First-principles data

As measured, undoped CuGaS2 (chalcopyrite, I-42d) has a band gap of 2.43 eV. Bi substituting for S in chalcopyrite CuGaS2 (space group I-42d) (1 in 16) was studied in HSE06 hybrid DFT (remark: doubtful), where its calculated largest energy gap near the Fermi level equals 0.702 eV.
Within r2SCAN meta-GGA, a (110) slab of Ir3PtGa4 intermetallic (space group P4/mmm) (film thickness 8.2 Å) is found to have a work function Φ of 5.04 eV.
A (100)-cut slab of Ca2Ir2In intermetallic (thickness t ≈ 10 Å (ordered-cell indices), Sr substitution at the outermost Ca sites) was studied in DFT (PBEsol), where its average distance from each atom to its closest neighbor equals 2.680 Å, its height difference Δz between the highest and lowest atoms equals 9.835 Å and its separation between a replacement atom and the closest atom in the rest of the thin film equals 3.047 Å.
Within r2SCAN meta-GGA, the (001) surface of ZnSb2 (space group P43212) (10.5 Å film) is found to have an IP of 4.61 eV.
Within DFT (PBEsol), the yttrium platinum gallium silicide YPt2GaSi (space group P4/nmm) is found to have an average DOS within approximately ±0.2 eV of the Fermi level of 0.526 states/eV per atom, a Hill shear modulus of 33.97 GPa, an aggregate Young's modulus Y (VRH) of 94.95 GPa, a stiffness matrix element C11 of 204.5 GPa, a stiffness matrix element C12 of 103.3 GPa and a stiffness matrix element C13 of 143.5 GPa.
Within r2SCAN meta-GGA, RuPd3Ni2 intermetallic (space group P2/m) is found to have an average DOS within approximately ±0.4 eV of the Fermi level of 1.656 states/eV per atom, a Hill shear modulus of 83.25 GPa, an aggregate Young's modulus Y (VRH) of 221.1 GPa, a Voigt-Reuss-Hill Poisson ratio ν_VRH of 0.328, a longitudinal sound velocity vl (polycrystalline) of 5.389 km s⁻¹ and a shear sound speed (polycrystalline) of 2.725 km s⁻¹.
Within r2SCAN meta-GGA, an As-on-S substitution (site 4 of 4) in a sheet of ordered W0.2Mo0.8S0.8Se1.2 (with 25% arsenic) (remark: doubtful) is found to have a work function Φ of 5.80 eV.
A (110) slab of CsNa2Bi intermetallic (space group Fm-3m) (film thickness 11.5 Å) was studied in DFT (PBEsol) (remark: doubtful: the cells may differ in a second way, such as a distortion that only some of them made, so their differences needn't come from the stated change), where its surface energy γ equals 0.16 J/m².